r²SCAN-L predicts that α-caesium lead chloride has an E_f of -1.72 eV per atom. HSEsol predicts that Ba2GdInTe5 (Cmc2_1) has an atomic volume of 35.5 A^3/atom. As measured, Ba2GdInTe5 (Cmc21) has a volume of 35.32 Å³/atom (153 K, diffraction).